Calculated properties

According to hybrid DFT (HSE06), gallium tantalum oxide (GaTaO4) (Pnc2, No. 30) has a lattice constant a of 4.935 Å, a lattice constant b of 4.637 Å and a lattice constant c of 5.578 Å.

According to DFT (r2SCAN), magnesium on the molybdenum site in intermetallic MoAl5 (R-3c, No. 167) (1 in 8) has a density of states within about 0.4 eV of the Fermi level of 0.290 states/eV per atom.

According to vdW-DF3-opt1, an isolated sheet of ordered Hf0.75Ti0.25Se2 (R-3m, No. 166) (1 layer) has a theoretical band gap of 0.17 eV.

According to DFT (r2SCAN), intermetallic La3Rh2PtSn3 (P-62m, No. 189) has a volume of 23.3 Å³ per atom.

At the DFT (r2SCAN) level, a neutral Mg vacancy in Mg2Sc6C (Fm-3m) (36-atom cell) (remark: doubtful: the average over energy may be far from the value at the Fermi level itself, and can even change the other way) shows a density of states within about 0.4 eV of the Fermi level of 1.024 states/eV per atom.

According to DFT (r2SCAN), a neutral yttrium-on-zinc antisite defect in intermetallic Y8IrZn2 (P-1, No. 2) (33-atom cell, from the pure elements) has a formation energy of 1.91 eV.

At the HSEsol level, carbon on the silicon site in Ge5Si (P31m, No. 157) (1 in 6) shows a theoretical widest gap near the Fermi level of 0.332 eV and a theoretical gap between filled and empty levels of 0.332 eV.

According to HSE12, the (100) surface of KFeAgF6 (C2) (11.8 Å film) has an electron affinity of 6.25 eV.

In the lab, Ag2HgS2 (P21/c) shows a volume of 20.34 Å³/atom (diffraction). At the PET-MAD-S 1.6 (machine-learned potential) level, imiterite (Ag2HgS2) (P21/c) shows a volume of 20.8 Å³ per atom.

According to BEEF-vdW, Sc4CSeS2 (I4/mmm, No. 139) has a volume of 17.5 Å³ per atom.

According to DFT (PBEsol), vanadium palladium nickel germanide (VPd2NiGe2) (P-4m2, No. 115) has a lattice constant a of 3.573 Å, a lattice constant c of 6.646 Å, a density of 9.155 g/cm³, a mean distance to the nearest neighbour of 2.478 Å and a shortest distance between two atoms of 2.469 Å.

According to WC, scandium bismuth selenide (Sc2BiSe) (C2/m, No. 12) has a density of states within about 0.4 eV of the Fermi level of 0.528 states/eV per atom.